{"formula": "GaRhV6", "sg": "Pm-3", "xc": "GGA-PBEsol", "V/N [Å3/atom]": 13}
{"formula": "scandium disilicide", "sg": "I4/mmm", "xc": "PET-OMat-S (machine-learned potential)", "V/N [Å3/atom]": 17, "expt.": "ScSi2 (P6/mmm): volume = 14.97 Å³/atom (diffraction)"}
{"formula": "CdPb3Se2Te2", "sg": "R3m", "xc": "HSE", "V/N [Å3/atom]": 30}
{"formula": "HfTaAg", "sg": "P4/nmm", "xc": "HSE", "V/N [Å3/atom]": 19}
{"formula": "AgInSeTe", "sg": "R3m", "case": "biaxial ε∥ = -2.4%, (0001) plane", "xc": "r²SCAN", "V/N [Å3/atom]": 31}
{"formula": "Al4W", "sg": "I4/m", "xc": "GGA-PBEsol", "V/N [Å3/atom]": 15}
{"formula": "ordered Mg0.5Zn0.5Pt3", "sg": "Fm-3m", "case": "biaxial ε∥ = -0.8%, (111) plane", "xc": "r²SCAN", "V/N [Å3/atom]": 15}
{"formula": "Ba2CdO7Sn2", "sg": "I4/mmm", "case": "at 10 GPa", "xc": "PET-OMAD-S (machine-learned potential)", "V/N [Å3/atom]": 14}